{"compound": "ZrVO₄ (zirconium vanadium oxide)", "space_group": "P2/c, No. 13", "system": "temperature: 300", "method": "HSE06", "remark": "without scattering by spins", "HSE06 BTE lattice thermal conductivity κ_L in the best-conducting direction at 300 K [W/(m·K)]": 10.23, "orientation-averaged phonon thermal conductivity at 300 K excluding phonon-isotope scattering (BTE with the HSE06 hybrid functional) [W/(m·K)]": 8.35, "lattice thermal conductivity along the a axis at 300 K from the Boltzmann transport equation with HSE06 [W/(m·K)]": 8.98, "HSE06-BTE κ_l ∥ b at 300 K [W/(m·K)]": 5.75, "phonon thermal conductivity along c at 300 K from Boltzmann transport calculations with the HSE06 hybrid functional [W/(m·K)]": 10.05}
{"compound": "Na₈SnO₆ (sodium tin oxide)", "space_group": "P6₃cm, No. 185", "system": "temperature: 300", "method": "HSE06", "HSE06 BTE lattice thermal conductivity κ_L in the best-conducting direction at 300 K [W/(m·K)]": 2.95, "orientation-averaged phonon thermal conductivity at 300 K excluding phonon-isotope scattering (BTE with the HSE06 hybrid functional) [W/(m·K)]": 2.92, "4-phonon scattering normalised by total scattering for heat-transporting modes at 300 K (phonon Boltzmann equation, HSE06 hybrid DFT) [%]": 6.9, "phonon mean free path at which the normalized cumulative κ_L reaches 0.5 (BTE with HSE06, T = 300 K) [nm]": 32.9, "lattice thermal conductivity along the a axis at 300 K from the Boltzmann transport equation with HSE06 [W/(m·K)]": 2.95, "HSE06-BTE κ_l ∥ b at 300 K [W/(m·K)]": 2.95}
{"compound": "Al₅Sb₃Te₃", "space_group": "Pmm2, No. 25", "system": "temperature: 300", "method": "HSE06", "HSE06 BTE lattice thermal conductivity κ_L in the best-conducting direction at 300 K [W/(m·K)]": 12.85, "orientation-averaged phonon thermal conductivity at 300 K excluding phonon-isotope scattering (BTE with the HSE06 hybrid functional) [W/(m·K)]": 8.58, "4-phonon scattering normalised by total scattering for heat-transporting modes at 300 K (phonon Boltzmann equation, HSE06 hybrid DFT) [%]": 17.1, "phonon mean free path at which the normalized cumulative κ_L reaches 0.5 (BTE with HSE06, T = 300 K) [nm]": 56.2, "lattice thermal conductivity along the a axis at 300 K from the Boltzmann transport equation with HSE06 [W/(m·K)]": 12.85, "HSE06-BTE κ_l ∥ b at 300 K [W/(m·K)]": 4.84}
{"compound": "B20 RuGe", "space_group": "P213", "system": "temperature: 300", "method": "HSE06", "HSE06 BTE lattice thermal conductivity κ_L in the best-conducting direction at 300 K [W/(m·K)]": 11.69, "orientation-averaged phonon thermal conductivity at 300 K excluding phonon-isotope scattering (BTE with the HSE06 hybrid functional) [W/(m·K)]": 12.41, "4-phonon scattering normalised by total scattering for heat-transporting modes at 300 K (phonon Boltzmann equation, HSE06 hybrid DFT) [%]": 3.4, "phonon mean free path at which the normalized cumulative κ_L reaches 0.5 (BTE with HSE06, T = 300 K) [nm]": 40.7, "lattice thermal conductivity along the a axis at 300 K from the Boltzmann transport equation with HSE06 [W/(m·K)]": 11.69, "HSE06-BTE κ_l ∥ b at 300 K [W/(m·K)]": 11.69}
{"compound": "InSnTe (indium tin telluride)", "space_group": "R-3m, No. 166", "system": "temperature: 300", "method": "HSE06+D3", "HSE06 BTE lattice thermal conductivity κ_L in the best-conducting direction at 300 K [W/(m·K)]": 6.27, "orientation-averaged phonon thermal conductivity at 300 K excluding phonon-isotope scattering (BTE with the HSE06 hybrid functional) [W/(m·K)]": 4.82, "4-phonon scattering normalised by total scattering for heat-transporting modes at 300 K (phonon Boltzmann equation, HSE06 hybrid DFT) [%]": 15.3, "phonon mean free path at which the normalized cumulative κ_L reaches 0.5 (BTE with HSE06, T = 300 K) [nm]": 67.4, "lattice thermal conductivity along the a axis at 300 K from the Boltzmann transport equation with HSE06 [W/(m·K)]": 6.27, "HSE06-BTE κ_l ∥ b at 300 K [W/(m·K)]": 6.27}
{"compound": "CaZn7O8", "space_group": "P3m1", "method": "HSE06", "HSE06 BTE lattice thermal conductivity κ_L in the best-conducting direction at 300 K [W/(m·K)]": 16.97}
{"compound": "zinc aluminate spinel", "space_group": "Fd-3m, No. 227", "method": "HSE06", "HSE06 BTE lattice thermal conductivity κ_L in the best-conducting direction at 300 K [W/(m·K)]": 29.47}
{"compound": "half-Heusler NiLuSb", "system": "temperature: 300", "method": "HSE06", "HSE06 BTE lattice thermal conductivity κ_L in the best-conducting direction at 300 K [W/(m·K)]": 10.84, "orientation-averaged phonon thermal conductivity at 300 K excluding phonon-isotope scattering (BTE with the HSE06 hybrid functional) [W/(m·K)]": 11.06, "4-phonon scattering normalised by total scattering for heat-transporting modes at 300 K (phonon Boltzmann equation, HSE06 hybrid DFT) [%]": 5.7, "phonon mean free path at which the normalized cumulative κ_L reaches 0.5 (BTE with HSE06, T = 300 K) [nm]": 48.8, "lattice thermal conductivity along the a axis at 300 K from the Boltzmann transport equation with HSE06 [W/(m·K)]": 10.84, "HSE06-BTE κ_l ∥ b at 300 K [W/(m·K)]": 10.84, "observed": "thermal conductivity 5.9 W/(m K) (polycrystal, 300 K, less the electrons' part, laser flash)"}
{"compound": "LiNiVO₄ (lithium nickel vanadate)", "space_group": "P4₁22, No. 91", "system": "temperature: 300", "method": "HSE06", "remark": "without scattering by spins", "HSE06 BTE lattice thermal conductivity κ_L in the best-conducting direction at 300 K [W/(m·K)]": 4.52, "orientation-averaged phonon thermal conductivity at 300 K excluding phonon-isotope scattering (BTE with the HSE06 hybrid functional) [W/(m·K)]": 4.52, "lattice thermal conductivity along the a axis at 300 K from the Boltzmann transport equation with HSE06 [W/(m·K)]": 4.49, "HSE06-BTE κ_l ∥ b at 300 K [W/(m·K)]": 4.49, "phonon thermal conductivity along c at 300 K from Boltzmann transport calculations with the HSE06 hybrid functional [W/(m·K)]": 4.52}
{"compound": "MgTa2O6", "space_group": "P42/mnm", "method": "HSE06", "HSE06 BTE lattice thermal conductivity κ_L in the best-conducting direction at 300 K [W/(m·K)]": 6.86}
{"compound": "In6IrO12", "space_group": "R-3", "system": "temperature: 300", "method": "HSE06", "remark": "without scattering by spins", "HSE06 BTE lattice thermal conductivity κ_L in the best-conducting direction at 300 K [W/(m·K)]": 4.37, "orientation-averaged phonon thermal conductivity at 300 K excluding phonon-isotope scattering (BTE with the HSE06 hybrid functional) [W/(m·K)]": 3.59, "lattice thermal conductivity along the a axis at 300 K from the Boltzmann transport equation with HSE06 [W/(m·K)]": 3.20, "HSE06-BTE κ_l ∥ b at 300 K [W/(m·K)]": 3.20, "phonon thermal conductivity along c at 300 K from Boltzmann transport calculations with the HSE06 hybrid functional [W/(m·K)]": 4.37}
{"compound": "In₂AlAs₃ (indium aluminum arsenide)", "space_group": "I-4m2, No. 119", "method": "HSE06", "HSE06 BTE lattice thermal conductivity κ_L in the best-conducting direction at 300 K [W/(m·K)]": 22.62}